First-principles data

Compound	Symmetry	Case	experimental value	Method	Remark	Result
tetragonal NbNi2In	P4/mmm	-	-	PBEsol	-	lowest optical phonon at the zone centre (negative if imaginary) 100.4 cm⁻¹
trigonal Co3PtNi2	P3m1	-	-	PBEsol	-	density of states within about 0.2 eV of the Fermi level 1.075 states/eV per atom; spin polarisation near the Fermi level -69.72 %; shear modulus (Hill average) 119.1 GPa; Young's modulus (Hill average) 306.4 GPa; elastic constant C11 441.6 GPa; elastic constant C12 162.8 GPa
orthorhombic platinum	Cmcm	-	-	SG4	without LO-TO splitting	highest zone-center phonon 184 cm-1
B2 TiRu	Pm-3m	-	formation enthalpy = -154 kJ/mol, or -0.7981 eV/atom (calorimetry)	PET-OMat-S (machine-learned potential)	-	formation energy -0.7 eV/atom
orthorhombic germanium monosulfide	Pnma	ε_[001] = -0.8%, uniaxial	unstrained GeS (orthorhombic, Pnma): band gap = 1.65 eV (direct)	HSE06	-	calculated band gap 1.8 eV
stannite-type CZTSe	-	under biaxial strain of -2% in the (110) plane	-	r2SCAN+D3(BJ)	-	energy relative to the unstrained cell 6.777 meV/atom; mean in-plane stress, positive in tension -2.418 GPa
hexagonal Pt3Cu	P63/mmc	-	-	HSE06	-	volume 14 Å³/atom
zinc telluride	-	sheared by +3% between the [110] and [001] axes	unstrained ZnTe (F-43m): band gap = 2.26 eV (298 K)	RS-DDH	-	calculated band gap 2.0 eV
triclinic Hg2I4BrCl	P1	-	-	rVV10	-	bulk modulus 13 GPa
cubic Ti3P	Pm-3n	-	-	PET-MAD-S 1.6 (machine-learned potential)	-	volume 15 Å³/atom
KAgAlGaS4	I-4	-	-	LDA	-	hole mass (harmonic mean over directions) 1.936 m_e; energy of mixing from KAgGa2S4 and KAgAl2S4 in the I-42m structure 0.675 meV/atom
L12 HfPt3	-	-	HfPt3 (P63/mmc): formation enthalpy = -513 kJ/mol (298 K)	vdW-DF2	-	formation energy -1.0 eV/atom
Mg2Cd2Se3S	P1	-	-	PBEsol+D3(BJ)	doubtful: it includes the strain energy of another functional's geometry	energy of mixing from MgCdSe2 and MgCdS2 in the Pc structure -9.071 meV/atom
tetragonal BaAuInGe2	I-4m2	-	-	r2SCAN	-	formation energy -0.5 eV/atom
tetragonal Fr2CaCl4	I4/mmm	-	-	r2SCAN	without LO-TO splitting	highest zone-center phonon 270 cm-1
monoclinic lutetium tantalate	P2/c	ε_[010] = +0.8%, uniaxial	-	r2SCAN	-	lowest optical phonon at the zone centre (negative if imaginary) 87.37 cm⁻¹
SrLa2Hg3	P4/mmm	-	-	HSEsol	without LO-TO splitting	highest zone-center phonon 109 cm-1
orthorhombic Cu2CdSiS2Se2	Fmm2	pressurized to 0.5 GPa	-	PBEsol	-	volume 20 Å³/atom
NiAs-type barium oxide	P63/mmc	-	BaO (NaCl type, Fm-3m): smallest direct gap = 3.98 eV (single crystal, 2 K, direct gap at X point)	evGW0@PBEsol	-	calculated smallest direct gap 3.963 eV
LiMgAlO3	Imm2	-	-	LDA	-	volume 8 Å³/atom
tetragonal TiSiSb	P4/nmm	-	-	PET-MAD-S 1.6 (machine-learned potential)	-	lowest optical phonon at the zone centre (negative if imaginary) 110.1 cm⁻¹
rhombohedral Ca2PdSe	R-3m	-	-	MACE-MPA-0 (machine-learned potential)	-	elastic constant C44 29.87 GPa; Poisson's ratio (Hill average) 0.278; longitudinal speed of sound in a polycrystal 4.175 km/s; transverse speed of sound in a polycrystal 2.316 km/s; elastic Debye temperature 257.6 K
orthorhombic WV2C3	Amm2	-	-	HSE12s	-	calculated band gap 0.0 eV
tetragonal Al2GeSe	I-42d	under biaxial strain of +3% in the (001) plane	-	SevenNet-0 (machine-learned potential)	-	energy relative to the unstrained cell 7.711 meV/atom; mean in-plane stress, positive in tension 1.699 GPa